DFT results

r2SCAN meta-GGA run on Bi₂ZnK₄ (#20) finished: lattice constant a = 6.275 Å, lattice constant b = 10.55 Å, lattice constant c = 17.33 Å, density = 3.701 g/cm³, mean distance to the nearest neighbour = 3.168 Å; vs expt.: a = 6.176, b = 10.596, c = 17.466 Å (293 K, diffraction, on the paper's own axes)
r2SCAN meta-GGA run on ordered Hf₀.₅Zr₀.₅N (#59), biaxially strained by +2% in the (001) plane finished: lattice constant a = 3.223 Å, lattice constant b = 5.558 Å, lattice constant c = 5.422 Å, density = 10.18 g/cm³, mean distance to the nearest neighbour = 2.258 Å, shortest distance from Hf to its first shell of neighbours = 2.244 Å
GGA-PBEsol run on HfSi4C3Ge2 (I-4m2), -3% uniaxial strain along [001] finished: lattice constant a = 3.429 Å, lattice constant c = 25.23 Å, density = 5.285 g/cm³, mean distance to the nearest neighbour = 2.037 Å, shortest distance from Si to its first shell of neighbours = 1.918 Å, longest distance from Si to its first shell of neighbours = 1.971 Å
GGA-PBEsol run on GaAl5Sb6 (Cm) finished: lattice constant a = 18.94 Å, lattice constant b = 4.361 Å, lattice constant c = 8.723 Å, density = 4.429 g/cm³, mean distance to the nearest neighbour = 2.664 Å, β of the conventional cell = 103.3 °
PBE+D3(BJ) run on ordered GeS₁.₇₅Se₀.₂₅ (#156) finished: lattice constant a = 3.434 Å, lattice constant c = 23.20 Å, density = 4.162 g/cm³, mean distance to the nearest neighbour = 2.431 Å, shortest distance from S to its first shell of neighbours = 2.420 Å, longest distance from S to its first shell of neighbours = 2.424 Å
GGA-PBEsol run on tetragonal perovskite TiBaO₃, [110] axis strained uniaxially by -2.4% finished: lattice constant a = 3.923 Å, lattice constant c = 4.139 Å, density = 6.079 g/cm³, mean distance to the nearest neighbour = 2.068 Å, shortest distance from Ba to its first shell of neighbours = 2.743 Å, longest distance from Ba to its first shell of neighbours = 2.925 Å; vs expt.: unstrained TiBaO3 (P4mm): density = 6.01 g/cm³ (ceramic, sintered, made by direct writing, near full density); unstrained TiBaO3 (tetragonal perovskite, P4mm): a = 3.995, c = 4.033 Å (powder, XRD Rietveld refinement)
GGA-PBE run on Zn₄As₂S (#123) finished: lattice constant a = 5.200 Å, lattice constant c = 5.139 Å, density = 5.299 g/cm³, mean distance to the nearest neighbour = 2.574 Å
GGA-PBE run on SnSi3O8 (C2), at 10 GPa finished: lattice constant a = 6.546 Å, lattice constant b = 6.406 Å, lattice constant c = 6.695 Å, density = 3.916 g/cm³, mean distance to the nearest neighbour = 1.653 Å, shortest distance from O to its first shell of neighbours = 1.615 Å
PBE+U run on MoCr₂Ba₃O₉ (#194) finished: lattice constant a = 5.764 Å, lattice constant c = 14.18 Å; vs expt.: a = 5.72, c = 14 Å (hexagonal BaTiO3 type)
GGA-PBEsol run on AlIn₂Sc₃N₆ (#12) finished: lattice constant a = 10.54 Å, lattice constant b = 3.174 Å, lattice constant c = 8.890 Å, density = 5.871 g/cm³, mean distance to the nearest neighbour = 2.180 Å, β of the conventional cell = 115.2 °
GGA-PBEsol run on ordered MnSe₀.₅Te₀.₅ (#21), [001] axis strained uniaxially by +1% finished: lattice constant a = 5.775 Å, lattice constant b = 5.943 Å, lattice constant c = 5.979 Å, density = 5.121 g/cm³, mean distance to the nearest neighbour = 2.512 Å, shortest distance from Te to its first shell of neighbours = 2.649 Å
GGA-PBEsol run on HfN (#194) finished: lattice constant a = 3.131 Å, lattice constant c = 5.400 Å, density = 13.95 g/cm³, mean distance to the nearest neighbour = 2.256 Å, shortest distance from N to its first shell of neighbours = 2.256 Å, longest distance from N to its first shell of neighbours = 2.256 Å; vs expt.: HfN (fcc, Fm-3m): density = 13.94 g/cm³